| Formula | Symmetry | Case | Functional | Result | measured |
|---|---|---|---|---|---|
| Heusler AlHfNi2 | Fm-3m, no. 225 | - | r2SCAN+D3 | volume per atom 13.6 Å³ per atom | - |
| β-pyrochlore O6Os2Rb | - | - | RPBE | volume per atom 15.1 Å³ per atom | volume 14.37 Å³/atom (300 K, diffraction) |
| perovskite potassium magnesium fluoride | - | - | revPBE+D3 | K_0 65 GPa | bulk modulus 75.6 GPa (cubic perovskite, 298 K, adiabatic, from single-crystal elastic constants, ultrasonic pulse) |
| rutile titanium dioxide | P42/mnm, no. 136 | - | PET-MAD (a learned potential that was trained on r2SCAN), at its own relaxed structure and not DFT's | volume per atom 10.4 Å³ per atom | volume 10.41 Å³/atom (diffraction) |
| zinc-blende boron phosphide | F-43m, no. 216 | - | B3LYP | ε_∞ 8.13 | electronic permittivity 8.6 (zincblende) |
| spinel mercury chromium selenide | - | - | optB86b-vdW | magnetic moment per atom 0.86 Bohr magnetons per atom | net moment 0.857 μB/atom (give or take 0.1, at 2 K, by magnetometry, on a single crystal) |
| alpha-bismuth oxide | P21/c, no. 14 | r2SCAN-optimized structure | G0W0@PBE | calculated band gap 3.37 eV | band gap 2.8 eV (approximate) |
| C15 TaV2 | Fd-3m | - | r2SCAN, Reuss's bound at 300 K | K_0 202 GPa | bulk modulus 200 GPa (C15, at low temperatures) |
| malayaite (CaO5SiSn) | - | - | LAK | formation enthalpy -2.74 eV/atom | - |
| orthorhombic EuGa2Se4 | Fddd, no. 70 | - | PBE | magnetic moment per atom 0.50 Bohr magnetons per atom | - |
| zinc-blende aluminum phosphide | F-43m, no. 216 | - | r2SCAN+rVV10 | atomisation energy per atom 4.37 eV/atom | cohesive energy 4.21 eV per atom (atomisation enthalpy) |
| ZnBr2 | I41/acd | - | PBE+D3 | volume per atom 29.0 Å³ per atom | volume 29.42 Å³/atom (diffraction) |